How well do first-principles methods describe Ba2NiWO6 (Fm-3m)?

Highest zone-center phonon (calculated without LO-TO splitting). Experiment gives 816 cm⁻¹ (powder, Raman). Calculations give 814 cm⁻¹ with r2SCAN+U, 816 cm⁻¹ with PBEsol+U and 833 cm⁻¹ with DFT-HSE06.